Calculations on Cs3Bi2Br9 (P-3m1) with r2SCAN meta-GGA yield a V/N of 40 Å³ per atom. As measured, Cs3Bi2Br9 (P-3m1) has a volume of 38.79 Å³/atom (diffraction).
With revPBE, we obtain for double perovskite Ca3WO6 a lattice constant a of 5.616 Å, a lattice parameter b of 5.894 Å, a length of lattice vector c of 9.889 Å and a β of 124.49 °. Experimentally, it has a = 5.546, b = 5.809 Å (powder X-ray diffraction, on the paper's own axes).